DFT results

1. rhombohedral ordered AlP$_{0.5}$As$_{0.5}$ in R3m: GGA-PBEsol cell volume per atom 21.7 Å^3/atom
2. monoclinic BiSbSeTe$_2$ in C2/m, (100) in-plane biaxial strain of +1.6%: PET-OMAD-S+D3(BJ) (machine-learned potential) elastic strain energy 2.108 meV per atom, average in-plane stress (tensile positive) 0.703 GPa
3. bismuth iodide BiI$_3$, sheet: GGA-PBE length of lattice vector a 7.831 Å, mean nearest-neighbour (NN) spacing 3.121 Å, vertical distance between the top and bottom atoms 3.645 Å
4. Ag6GeCrS8 in Pm, -2% biaxial strain in the (010) plane: r²SCAN theoretical smallest valence-to-conduction band gap at the same k-point 0.658 eV
5. GeSi5 in C2/m: HSE06@PBE theoretical smallest valence-to-conduction band gap at the same k-point 1.051 eV
6. cubic InBi intermetallic in F$\bar{4}$3m, (110) in-plane biaxial strain of +3%, no out-of-plane cell relaxation: GGA-PBEsol mean nearest-neighbour (NN) spacing 2.953 Å, d$_{min}$(Bi–first shell) 2.953 Å, longest Bi–neighbour distance in the first coordination sphere 2.968 Å
7. tetragonal Cu$_2$In$_5$ intermetallic in I4/mmm: GGA-PBE formation enthalpy 0.08 eV atom⁻¹
8. monoclinic AuAg$_3$Sn$_4$ intermetallic in C2/m: GGA-PBE cell volume per atom 23.9 Å^3/atom
9. manganese gallium aluminum sulfide MnGaAlS$_4$, sheet, +3% in-plane uniaxial strain perpendicular to the shortest lattice vector: MACE-MPA-0 (machine-learned potential) elastic strain energy 3.803 meV per atom, uniaxial membrane stress (negative in compression) 2.293 N/m
10. cubic MgLi$_2$ intermetallic in Fd$\bar{3}$m, (001) in-plane biaxial strain of +2%, no out-of-plane cell relaxation: GGA-PBEsol density of states N(E) averaged over approximately E$_F$ ± 0.2 eV 0.535 states/eV per atom, elastic strain energy 2.286 meV per atom, average in-plane stress (tensile positive) 0.975 GPa
11. monoclinic TiNbGeSi$_3$ in C2: WC DOS at E$_F$ 0.257 states/eV per atom
12. cubic perovskite BaTiO$_3$: GGA-PBEsol (remark: doubtful) hole effective mass (harmonic mean over directions) 1.125 m_0
13. AsI3, sheet: r²SCAN electron affinity 4.00 eV
14. monoclinic titanium tantalum carbide TiTaC$_2$ in P2/m, under uniaxial strain of -0.75% in the [001] direction: TPSS density of states N(E) averaged over approximately E$_F$ ± 0.4 eV 0.288 states/eV per atom
15. cubic SrTiO3 in Pm-3m, at 2 GPa: GGA-PBEsol ε$_∞$ (isotropic average) 6.339, direction-averaged n(0) 2.518, birefringence Δn (n$_e$ − n$_o$) 0.000 [observed: SrTiO3 (Pm-3m) at ambient pressure: electronic permittivity 6.2 (from n squared); SrTiO3 (cubic perovskite, Pm-3m) at ambient pressure: refractive index 2.38 (single crystal, n0); SrTiO3 (phase not stated) at ambient pressure: size of the birefringence 0.001 (single crystal, 99% 18O-substituted, ferroelectric, approximate low-temperature maximum, zero field, rotating analyzer)]
16. tetragonal ordered Ba$_{0.5}$Sr$_{0.5}$HfO$_3$ in P4/mmm, (001) in-plane biaxial strain of +1.5%: GGA-PBEsol out-of-plane strain ε$_⊥$ for the (001) orientation -0.634 %
17. tetragonal Fe$_2$Co$_2$Ni$_3$ intermetallic in I4mm: EAM (force field) G$_{Hill}$ 61.32 GPa, modulus of elasticity (Hill average) 162.9 GPa, elastic constant C$_{11}$ 277.4 GPa, elastic constant C$_{12}$ 57.37 GPa, elastic constant C$_{13}$ 140.4 GPa, elastic constant C$_{33}$ 191.2 GPa
18. orthorhombic barium silver zirconium telluride BaAg$_2$ZrTe$_4$ in Cmm2: B3LYP theoretical smallest valence-to-conduction band gap at the same k-point 2.687 eV
19. GaTe, sheet: GGA-PBEsol E$_{vac}$ − E$_{VBM}$ 5.35 eV
20. gallium antimonide GaSb: PBE+D3(BJ) hardness (Vickers, empirical estimate) 4.676 GPa, longitudinal wave speed c$_L$ in a polycrystal 4.088 km/s, isotropic aggregate V$_S$ 2.386 km/s, Debye temperature Θ$_D$ from the average sound velocity 255.8 K [observed: Knoop hardness 450 kgf/mm², or 4.41 GPa (25 g load, orientation-dependent), longitudinal speed of sound 4.26 km/s (298 K), transverse speed of sound 2.52 km/s, Debye temperature 269 K (from the low-temperature elastic constants, on a single crystal)]
21. TiW2MoS8 in Pmm2: PBE+D3(BJ) theoretical density 6.072 g/cc, mean nearest-neighbour (NN) spacing 2.401 Å, length of lattice vector a 3.174 Å, cell length b 11.94 Å, lattice parameter c 5.539 Å, average of the 6 shortest interatomic distances from the Ti site 2.412 Å
22. VAsCl, sheet: r²SCAN (remark: doubtful) density of states N(E) averaged over approximately E$_F$ ± 0.2 eV 0.359 states/eV per atom, spin polarization P close to the Fermi level 9.93 %
23. O1-NiO$_2$, (0001) in-plane biaxial strain of -0.75%: PBE+D3(BJ) cell volume per atom 10.0 Å^3/atom
24. cubic copper chromium selenide CuCr$_2$Se$_4$ in Fd$\bar{3}$m: GGA-PBE net magnetic moment μ 0.74 μ_B/atom [observed: saturation moment per atom 0.706 μB (normal spinel)]
25. rhombohedral GeSb$_2$S$_2$Te$_2$ in R3m, at 6 GPa: rev-vdW-DF2 volume strain ε$_V$ -10.24 %
26. Fe2BiTiO6 in R3, rhombohedral, uniaxial strain ε = -1.5% along [11-20]: GGA-PBE (remark: doubtful: the cells may differ in a second way, such as a distortion that only some of them made, so their differences needn't come from the stated change) density of states N(E) averaged over approximately E$_F$ ± 0.2 eV 0.586 states/eV per atom, spin polarization P close to the Fermi level -3.00 %, maximum local spin moment 3.428 μ_B, elastic strain energy -1.688 meV per atom, uniaxial stress σ (positive in tension) -1.825 GPa
27. monoclinic ordered Si$_2$Ge$_{0.5}$Sn$_{0.5}$C in Pm, (100) in-plane biaxial strain of +4.5%: GGA-PBEsol length of lattice vector a 5.877 Å, cell length b 3.465 Å, lattice parameter c 6.701 Å, theoretical density 3.989 g/cc, mean nearest-neighbour (NN) spacing 2.002 Å, d$_{min}$(Sn–first shell) 2.230 Å
28. trigonal PtNi$_2$ intermetallic in P$\bar{3}$m1: PET-OMat-S (machine-learned potential) cell volume per atom 12.7 Å^3/atom
29. YV2CoH6 in Amm2: PBEsol+U density of states N(E) averaged over approximately E$_F$ ± 0.2 eV 0.383 states/eV per atom, spin polarization P close to the Fermi level -8.99 %, maximum local spin moment 0.929 μ_B
30. monoclinic ordered SnTe$_{1.5}$S$_{0.5}$ in Cm, (010) in-plane biaxial strain of +3%: r²SCAN+D3(BJ) theoretical E$_g$ 0.00 eV
31. monoclinic ordered GeS$_{0.5}$Te$_{0.5}$ in Cm, (100) in-plane biaxial strain of -1%: GGA-PBEsol length of lattice vector a 7.194 Å, cell length b 3.941 Å, lattice parameter c 6.732 Å, theoretical density 5.608 g/cc, mean nearest-neighbour (NN) spacing 2.582 Å, d$_{min}$(Ge–first shell) 2.493 Å
32. tetragonal ordered Zr$_{0.25}$Ti$_{0.75}$O$_2$ in P$\bar{4}$m2, at 16 GPa: GGA-PBE (remark: doubtful) hole effective mass (harmonic mean over directions) 3.140 m_0